Calculated properties

TlIn7P8 in F-43m, (331) surface | r2SCAN+rVV10 (remark: may be polar) | surface energy: 0.92 J/m²
Rb2SnTe3 in P-1 | r2SCAN+rVV10 | shear modulus: 5 GPa | Young's modulus: 14 GPa
TiPt2Cd in P4/mmm | r²SCAN | formation energy: -0.77 eV per atom
Mg2NiCuZn2 in C2/m | HSE06 | density: 5.58 g/cm³ | energy above competing phases: 7 meV/atom
CaSn2As2 in R-3m, no spin | r2SCAN+rVV10 | density: 5.47 g/cm³ | cohesive energy: 3.68 eV/atom | states at Fermi level: 0.06 per eV per atom
Co3Al2Ge4 in P-3m1 | r²SCAN | density: 6.64 g/cm³ | energy above competing phases: 148 meV/atom | cohesive energy: 4.21 eV/atom | states at Fermi level: 0.49 per eV per atom
alpha-AgSO4 in C2/c | r2SCAN+rVV10 | formation energy: -1.05 eV per atom
YScN2 (10-14) surface in R-3m | r2SCAN+rVV10 | semilocal ionisation energy: 3.55 eV | semilocal electron affinity: 3.18 eV
Y2MgPtW2O12 (103) surface in P2_1, on: cation | r²SCAN | adsorption energy of H2O on a metal or metalloid ion: -2.17 eV | adsorption energy of NH3 on a metal or metalloid ion: -2.73 eV | adsorption energy of H2O on a metal or metalloid ion less that of NH3: 0.56 eV
As4S3 in R3m | HSE06 | calculated least direct gap: 3.07 eV
K7SrAl8O15N in P-1 | HSE06 | calculated band gap: 3.81 eV
ordered CdTe0.8S0.2 in R3m, chlorine incorporated on the tellurium sublattice | a hydrogen-like model (on r2SCAN+rVV10's band mass) (remark: a hydrogen-like estimate) | defect's deepest level by HSE06, from the nearer band edge: 0.02 eV | Cl's donor level below the conduction-band bottom, by HSE06: 0.02 eV
YCuTe2 in P-3m1 | HSE06 | calculated band gap: 1.53 eV [expt.: YCuTe2 (low-temperature trigonal, P-3m1): band gap 0.6 eV (ceramic)]
Y2CBr2 in R-3m | rev-vdW-DF2 | density: 4.93 g/cm³ | energy above competing phases: -40 meV/atom
Mg2SbI in I-42d | r2SCAN+rVV10 | net magnetic moment: 0.00 μB per atom
Cd2Pt3S8 in R-3m | r²SCAN | net magnetic moment: 0.00 μB per atom
Sc4O4(OH)2Se in R-3m | G0W0 with spin-orbit coupling | calculated band gap: 2.83 eV
Li4Be3V3O12Cl in P-43n | r2SCAN+U | bulk modulus: 58 GPa
Ti7CuAl4 (012) surface in Pm | r²SCAN | surface energy: 1.88 J/m²
PaOI3 in Cmcm | r2SCAN+rVV10 | net magnetic moment: 0.00 μB per atom
Zn11SnTe8Se4 in P1 | r²SCAN | volume: 27.4 Å³ per atom
NiRuSbTe3 (100) surface in P2_1 | r²SCAN | work function: 4.87 eV
Ba2ErNbO6 in I4/m, hydrogen interstitial | the study of a defect (r2SCAN, against HSE06's band edges) | defect's formation energy in mid-gap, under the growth that favours it: 0.71 eV
Bi2GeTeO8 in P2/c | r²SCAN | density: 8.41 g/cm³ | energy above competing phases: 26 meV/atom | cohesive energy: 4.16 eV/atom